Computed values

compound	symmetry	system	experiment	method	remark	result
ScAlN2	R3m	on the lattice of GaAlN2	-	GGA-PBE	-	electron effective mass 1.71 m₀
beta-cristobalite silicon(IV) oxide	I-42d	-4.5% biaxial strain in the (110) plane, other dimensions held	-	BKS (force field)	-	E_strain 14.10 meV atom⁻¹; mean in-plane stress (negative in compression) -2.946 GPa
rock-salt ZrN	Fm-3m	-	-	DFT-LDA	-	density of states within about 0.4 eV of the Fermi energy 0.321 states/eV per atom
TiAl2	P-3m1	-	TiAl2 (Cmmm): volume 16.09 Å³/atom (diffraction)	RPBE	-	volume 16.9 Å³ per atom
LuPd2Sb	Fm-3m	-	-	GGA-PBEsol	-	volume 18.4 Å³ per atom
IrCuAl2	P4/mmm	-	-	WC	-	density of states within about 0.2 eV of the Fermi energy 0.267 states/eV per atom; avg. Fermi velocity vF 7.228 10⁵ m/s
NaCl-type barium monoselenide	-	-	smallest direct gap 3.66 eV (NaCl structure, 2 K, at X)	PBE0@PBE	-	calculated lowest direct band-gap energy E_dir 3.678 eV
BGaP2	P-4m2	-	-	PBE+D3(BJ)	-	volume 15.7 Å³ per atom
ScInN2	P4/mmm	-	-	GGA-PBEsol	-	bulk modulus K 195 GPa
rock-salt caesium fluoride	-	-	Poisson's ratio 0.318 (Voigt-Reuss-Hill average of Haussühl's measured elastic constants), Debye temperature 245 K (from measurements near half the Debye temperature)	GGA-PBEsol	-	Hill-averaged Poisson ratio 0.316; polycrystalline longitudinal sound velocity 2.918 km s⁻¹; polycrystalline shear wave velocity 1.515 km s⁻¹; elastic-constant Debye temperature TD 169.4 K
B2 CoAl	Pm-3m	-1.5% biaxial strain in the (001) plane, other dimensions held	-	rVV10	-	density of states within about 0.2 eV of the Fermi energy 0.416 states/eV per atom; avg. Fermi velocity vF 2.876 10⁵ m/s; direction-averaged ωp 4.010 eV; bare in-plane plasma frequency ωp,ab 3.953 eV; ωp ∥ c 4.123 eV; bulk resistivity × MFP, directional mean 16.92 10⁻¹⁶ Ω m²
ZrOs	Pm-3m	-	-	GGA-PBE	doubtful	avg. Fermi velocity vF 9.100 10⁵ m/s
antifluorite disodium telluride	-	+1.6% uniaxial strain along [110]	-	HSE06@PBE	-	calculated lowest direct band-gap energy E_dir 2.793 eV
bcc wolfram	-	-	Poisson's ratio 0.27 (polycrystal, 298 K, typical value, isotropic), longitudinal speed of sound 5410 m/s, or 5.41 km/s, transverse speed of sound 2870 m/s (bcc), Debye temperature 310 K (3-layer polytype, calorimetric, fitted where Cm = half of 3R)	GGA-PBEsol	-	Hill-averaged Poisson ratio 0.292; polycrystalline longitudinal sound velocity 5.252 km s⁻¹; polycrystalline shear wave velocity 2.845 km s⁻¹; elastic-constant Debye temperature TD 377.3 K
TiFe	Pm-3m	-	volume 13.18 Å³/atom (diffraction)	GGA-PBEsol	-	volume 12.4 Å³ per atom
ZnAl2Se4	I-4	-	band gap 3.68 eV (single crystal, 10 K, direct, from A exciton series limit, E||c, excitonic reflection spectra)	GGA-PBE	-	calculated lowest direct band-gap energy E_dir 2.313 eV
BaMg2Sb2	P-3m1	-	a = 4.768, c = 8.129 Å (polycrystal, powder X-ray diffraction), density 4.47 g/cm³ (Al2CaSi2 type, X-ray density)	GGA-PBEsol	-	unit cell dimension a 4.761 Å; lattice constant c 8.060 Å; ρ_calc 4.508 g/cm^3; average distance from each atom to its closest neighbor 3.008 Å
delta-WN	P-6m2	on the lattice of WC	-	GGA-PBEsol	-	ab-plane ρ × λ 5.879 10⁻¹⁶ Ω m²; product of resistivity and electron mean free path along the c direction 4.836 10⁻¹⁶ Ω m²
ZnO	F-43m	+2.4% biaxial strain in the (001) plane	ZnO (P63mc): highest zone-centre phonon 552 cm⁻¹ (the silent B1 mode, at 10 K, by inelastic neutron scattering, on a single crystal)	GGA-PBE	without LO-TO splitting	ω_max(Γ) 364 cm^-1
zinc-blende CdTe	F-43m	-	band gap 1.45 eV (298 K)	DFT-LDA	-	calculated band gap Eg 0.60 eV
NaCl-type strontium monosulfide	-	-0.5% uniaxial strain along [001]	unstrained SrS (face-centred cubic, Fm-3m): band gap 4.3 eV	optB86b-vdW	-	calculated band gap Eg 2.40 eV
yttrium monosulphide	Fm-3m	on the lattice of YSe	YS (Fm-3m): bulk modulus 93 GPa (powder, high-pressure energy-dispersive XRD)	GGA-PBE	-	bulk modulus K 51 GPa
CaZn5	P6/mmm	-	formation enthalpy -138.1 kJ/mol (ξ)	GGA-PBE	-	enthalpy of formation -0.25 eV per atom
AlBN2	P3m1	-	-	WC	-	electron effective mass 0.49 m₀